Q: What does PBE give for W₂Mo₂STe₇ (Pm) (under uniaxial strain of +1% in the [100] direction)?
A: The computed band gap is 0.60 eV.

Task: estimate the PBE result for TiGeSi₄N₈ (I-4).
Answer: computed band gap 2.59 eV

Task: estimate the PBE+D3 result for wurtzite CdTe (P6₃mc).
Answer: computed band gap 0.77 eV
As measured, CdTe (wurtzite, P63mc) has a band gap of 1.53 eV (nanostructure, micro-photoluminescence).

Task: estimate the r2SCAN result for a 2D sheet of SnSiSSe₃.
Answer: computed band gap 0.61 eV

Q: What does HSE06@PBE give for InGa₃Se₃S (P3m1)?
A: The computed band gap is 1.40 eV.

Task: estimate the r2SCAN+D3(BJ) result for WPtS₄ (C2/m) (under 3 GPa pressure).
Answer: computed band gap 0.56 eV

Q: What does PBEsol give for Ti₂ZrO₆ (Immm) (lattice fixed to that of Hf₂ZrO₆)?
A: The computed band gap is 1.23 eV.

Q: What does revTPSS give for SrSnPCl (R3m)?
A: The computed band gap is 1.24 eV.

Q: What does GW (G0W0 from PBE) give for wurtzite MgO (P63mc)?
A: The computed band gap is 5.68 eV.
As measured, MgO (magnesia, Fm-3m) has a band gap of 7.8 eV.

Task: estimate the PBEsol result for Ge (R-3) (under 8 GPa pressure).
Answer: computed band gap 0.00 eV

Task: estimate the rev-vdW-DF2 result for a 2D sheet of PdNb₂Te₆ (strained +0.75% along both in-plane axes).
Answer: computed band gap 0.00 eV

Task: estimate the HSE06+D3(BJ) result for ordered Mg₀.₅Zn₀.₅O (R-3m) (uniaxial [11-20] strain of +1%, laterally clamped).
Answer: computed band gap 3.97 eV
In the lab, Mg0.5Zn0.5O (alloy) shows a band gap of 4.5 eV (film).

Q: What does PBEsol give for SnCd₂ZnO₄ (P3m1)?
A: The computed band gap is 0.00 eV.

Task: estimate the HSE06@PBE result for β-InGaO₃.
Answer: computed band gap 3.37 eV
In experiments on it, the band gap is 3.3 eV (β-Ga2O3 type, approximate).

Task: estimate the GW (G0W0 from PBE) result for ZrTiO4 (I-4m2) (+3% biaxial strain in the (001) plane).
Answer: computed band gap 3.44 eV
Measurements on unstrained ZrTiO4 (alloy, Pbcn) find a band gap of 3.65 eV (diffuse reflectance at room temperature).

Task: estimate the PBEsol result for In₂GaSe₃ (Immm).
Answer: computed band gap 0.00 eV

Task: estimate the LDA result for CuAu-ordered Ga₀.₅Al₀.₅As.
Answer: computed band gap 1.03 eV

Q: What does PBE give for Sr3CdFe2O6 (C2/m) (+1.6% biaxial strain in the (100) plane)?
A: The computed band gap is 0.00 eV.

Q: What does GFN1-xTB (tight binding) give for SiC (P-6m2) (under uniaxial strain of +1% in the [1-100] direction)?
A: The computed band gap is 2.22 eV.
When unstrained SiC (6-layer polytype, P63mc) is measured, the band gap is 3.02 eV (an indirect gap, less the exciton's binding energy, at 4.2 K, by photoluminescence).

Task: estimate the PBE result for Ba₃SrCo₄O₁₂ (Pm) (without spin polarization).
Answer: computed band gap 0.00 eV

Q: What does HSE06@PBE give for SnPt2S6 (P-31m) (+2% biaxial strain in the (0001) plane)?
A: The computed band gap is 1.14 eV.

Task: estimate the PW91 result for macedonite (PbTiO₃) ((001) in-plane biaxial strain of +2.4%).
Answer: computed band gap 1.75 eV

Task: estimate the HSE06@PBE result for GaAlO₃ (R-3c).
Answer: computed band gap 4.76 eV
As measured, GaAlO3 (alloy, R-3c) has a band gap of 6.45 eV (film, XPS energy-loss onset).

Q: What does HSE06 give for BiSbTe (P3m1) (under uniaxial strain of +4.5% in the [1-100] direction)?
A: The computed band gap is 0.00 eV.

Task: estimate the PBE0@PBE result for SnGeSi₂O₈ (Pmmm).
Answer: computed band gap 4.41 eV

Q: What does PBE give for L12 Pd₃Au ((110) in-plane biaxial strain of -1%)?
A: The computed band gap is 0.00 eV.

Task: estimate the PBEsol+U result for CdBe4SSe4 (Imm2).
Answer: computed band gap 2.22 eV

Task: estimate the HSE06@PBE result for zinc-blende AlAs (F-43m) (+1% biaxial strain in the (001) plane, other dimensions held).
Answer: computed band gap 2.11 eV
Experimentally, unstrained AlAs (F-43m) has a band gap of 2.16 eV (approximate).

Task: estimate the PBE+D3 result for Rb₅PI₂ (P4/mmm) (under 2 GPa pressure).
Answer: computed band gap 1.11 eV

Task: estimate the GW (G0W0 from PBE) result for ordered WS₀.₅Se₁.₅ (P3m1).
Answer: computed band gap 1.12 eV

Q: What does HSE06 give for HfSiC₂ (P3m1)?
A: The computed band gap is 1.87 eV.

Q: What does PBEsol give for Pd₂Ni₂SiGe₃ (Pm) ((001) in-plane biaxial strain of +2.4%)?
A: The computed band gap is 0.00 eV.